compound; symmetry; case; functional; remark; result; experiment
In2AlGa2P4As; Cm; +2.4% uniaxial strain along [100]; PET-OMat-S (machine-learned potential); -; volume 23.8 Å³ per atom; -
NbV2Ge6; C222; -2.25% biaxial strain in the (010) plane; PBEsol+DMFT; -; "largest lasting moment of a d shell in the paramagnet 0.285 μB; largest instantaneous moment of a d shell 1.894 μB; mass enhancement of the quasiparticles 1.225"; -
Ga3AlBAs5; R3m; -; DFT-PBEsol; -; energy of formation -0.15 eV per atom; -
HfVBr6; P-31m; spins 120° spiral; HSE06+D3(BJ); -; net moment 0.00 μB per atom; -
Sc2YB2N5; R3m; at 1.5 GPa; DFT (r2SCAN); -; volume 10.8 Å³ per atom; -
MnPt4Ni3; I4/mmm; -; PET-OMat-S (machine-learned potential); -; bulk modulus 149 GPa; -
Co7Pt; Fm-3m; -; DFT-PBEsol; -; net moment 1.49 μB per atom; -
RbCl3; R-3m; on the lattice of KCl3; evGW@r²SCAN; -; calculated smallest direct gap 7.399 eV; -
eta-AuSn4; Ccce; started as Aea2; PET-MAD-S 1.6 (machine-learned potential); -; volume 25.6 Å³ per atom; AuSn4 (Aea2): volume 24.84 Å³/atom (diffraction)
In4SiS3; Fmmm; -; DFT (r2SCAN); -; "lattice constant a 7.901 Å; lattice constant b 7.902 Å; lattice constant c 11.18 Å; density 5.554 g/cm³; mean distance to the nearest neighbour 2.771 Å"; -
MgZnO2; P3m1; -; PBEsol+D3; -; energy relative to the Cm structure -1.92 meV/atom; -
CO2; P4_2/mnm; at 1 GPa; DFT (LDA); doubtful; hole mass (harmonic mean over directions) 2.423 m_e; -